Calculated properties

Formula & Symmetry & Case & experimental value & Functional & Remark & Result \\
\hline
orthorhombic Ag$_4$Al & Cmmm, no. 65 & - & - & GAM & - & calculated band gap 0.00 eV \\
tetragonal HfRuNiSi$_2$ & I$\bar{4}$m2, no. 119 & - & - & HSE & - & elastic constant C33 367.4 GPa; elastic constant C44 102.4 GPa; Poisson's ratio (Hill average) 0.279; longitudinal speed of sound in a polycrystal 6.143 km/s; transverse speed of sound in a polycrystal 3.403 km/s; elastic Debye temperature 466.2 K \\
rhombohedral Zr$_2$BiSb & R3m, no. 160 & -0.75% uniaxial deformation along [0001] & - & DFT-LDA & - & calculated band gap 0.00 eV \\
monoclinic Mg$_4$Se$_3$Te & Cm, no. 8 & +0.5% uniaxial deformation along [010] & - & r²SCAN & - & lowest optical phonon at the zone centre (negative if imaginary) 51.30 cm⁻¹; mean electronic relative permittivity 4.460; long-wavelength refractive index (mean over directions) 2.112 \\
NiS & R-3m & - & NiS (hexagonal NiAs-type, low-temperature phase, P63/mmc): band gap 0.15 eV (single crystal, optical reflectivity) & BEEF-vdW & - & calculated band gap 0.00 eV \\
tetragonal Mg$_2$PbZnSe$_4$ & I$\bar{4}$2m, no. 121 & - & - & GGA-PBEsol & - & static dielectric constant 10.3 \\
trigonal SrMg$_2$PAs & P3m1, no. 156 & - & - & PET-OMat-S (machine-learned potential) & - & lowest optical phonon at the zone centre (negative if imaginary) 108.7 cm⁻¹; mean lattice thermal conductivity at 300 K 4.941 W/(m K); lattice thermal conductivity across the c axis at 300 K 5.367 W/(m K); lattice thermal conductivity along the c axis at 300 K 4.090 W/(m K); mean lattice thermal conductivity at 300 K with a single isotope of each element 4.996 W/(m K) \\
cubic V$_2$MoCr & F$\bar{4}$3m, no. 216 & under biaxial strain of +1.5% in the (001) plane & - & HSE & without LO-TO splitting & highest zone-center phonon 320 cm⁻¹ \\
LiNbO3-type magnesium titanate & R3c, no. 161 & under biaxial strain of +2% in the (10$\bar{1}$0) plane & unstrained MgTiO3 (R-3): volume 10.25 Å³/atom (diffraction) & DFT-LDA & - & volume 10.2 Å³ per atom \\
Zr2Ru3PtSi3 & Amm2 & - & - & r²SCAN & - & formation energy -0.84 eV per atom \\
orthorhombic LiAg$_2$Cu$_2$ & Cmcm, no. 63 & - & - & PET-MAD-S 1.6 (machine-learned potential) & - & elastic Debye temperature 290.0 K \\
monoclinic HfZrTi$_2$Ni$_4$Ge$_4$ & Pm, no. 6 & sheared by +2.25% between the [010] and [001] axes & - & r²SCAN & - & lowest optical phonon at the zone centre (negative if imaginary) 112.7 cm⁻¹ \\
monoclinic Sb$_3$AsS$_2$Se$_4$ & Cm, no. 8 & - & - & MACE-MPA-0+D3(BJ) (machine-learned potential) & - & formation energy -0.27 eV per atom \\
Ni2Te & Cmcm & +1.5% biaxial strain in the (010) plane, other dimensions held & - & rVV10 & without LO-TO splitting & highest zone-center phonon 250 cm⁻¹ \\
ZrMo & P4/nmm & - & - & r2SCAN+D3(BJ)-ATM & - & density of states within about 0.2 eV of the Fermi level 0.960 states/eV per atom; Drude plasma energy (mean over directions) 5.354 eV; Drude plasma energy (in the basal plane) 5.749 eV; Drude plasma energy (along c) 4.461 eV; resistivity times mean free path, ρλ (mean over directions) 8.760 10⁻¹⁶ Ω m²; resistivity times mean free path, ρλ (in the basal plane) 7.514 10⁻¹⁶ Ω m² \\
GeSi3 & P-4m2 & +1.5% shear strain between [100] and [001] & - & HSE & - & calculated band gap 0.88 eV \\
CdI2-type hafnium diselenide & - & ε = +1.6% along [1$\bar{1}$00], all other strain components zero & - & PET-MAD-S 1.6+D3(BJ) (machine-learned potential) & without LO-TO splitting & highest zone-center phonon 226 cm⁻¹ \\
NbPt2Se3Te3 & P3m1 & - & - & r²SCAN & doubtful: it includes the strain energy of another functional's geometry & formation energy -0.45 eV per atom \\
cubic HgZn$_3$Se$_4$ & P$\bar{4}$3m, no. 215 & - & - & optB86b-vdW & - & volume 24.6 Å³ per atom \\
orthorhombic Cu$_2$Au & Immm, no. 71 & - & - & PET-OMat-S (machine-learned potential) & - & volume 13.9 Å³ per atom \\
Al6BAs7 & R3m & - & - & PET-OMat-S (machine-learned potential) & - & volume 22.2 Å³ per atom \\
cubic TiAuAl & F$\bar{4}$3m, no. 216 & - & - & r²SCAN & - & volume 18.6 Å³ per atom \\
orthorhombic HgZn$_2$SSe$_2$ & Imm2, no. 44 & - & - & r²SCAN & - & density 6.078 g/cm³; mean distance to the nearest neighbour 2.442 Å; lattice constant a 4.027 Å; lattice constant b 4.060 Å; lattice constant c 17.42 Å; mean distance from the Hg site to its 4 nearest neighbours 2.610 Å \\
tetragonal RbKCdTe$_2$ & I$\bar{4}$m2, no. 119 & - & - & PET-MAD-S 1.6+D3(BJ) (machine-learned potential) & - & lowest optical phonon at the zone centre (negative if imaginary) 17.71 cm⁻¹ \\
monoclinic magnesium pyrovanadate (Mg$_2$V$_2$O$_7$) & C2/m, no. 12 & - & - & GGA-PBEsol & without LO-TO splitting & highest zone-center phonon 911 cm⁻¹ \\
orthorhombic InGa$_3$As$_4$ & Pmm2, no. 25 & - & - & HISS & without LO-TO splitting & highest zone-center phonon 278 cm⁻¹ \\
Ir2ZnGe & P4/mmm & - & - & r²SCAN & - & phonon-limited resistivity at 300 K 13.1 μΩ cm \\
TaAlRu3 & Cmcm & - & - & r²SCAN & without LO-TO splitting & highest zone-center phonon 337 cm⁻¹ \\
hexagonal Ti$_4$CuInN$_2$ & P$\bar{6}$m2, no. 187 & - & - & HSE & - & density of states within about 0.2 eV of the Fermi level 0.386 states/eV per atom \\
tetragonal Rh$_5$Cu & P4/mmm, no. 123 & - & - & vdW-DF2 & - & density of states within about 0.2 eV of the Fermi level 1.633 states/eV per atom \\
CaFe2O4-type strontium indate & - & under biaxial strain of +0.8% in the (001) plane & SrIn2O4 (Pnma): a = 9.809, b = 3.265, c = 11.449 Å (diffraction, on the paper's own axes) & r²SCAN & - & lattice constant a 9.930 Å; lattice constant b 3.302 Å; lattice constant c 11.46 Å; density 6.741 g/cm³; mean distance to the nearest neighbour 2.226 Å; shortest distance from Sr to its first shell of neighbours 2.549 Å \\
Hf2WPt & Fm-3m & - & - & MACE-MPA-0 (machine-learned potential) & without LO-TO splitting & highest zone-center phonon 152 cm⁻¹ \\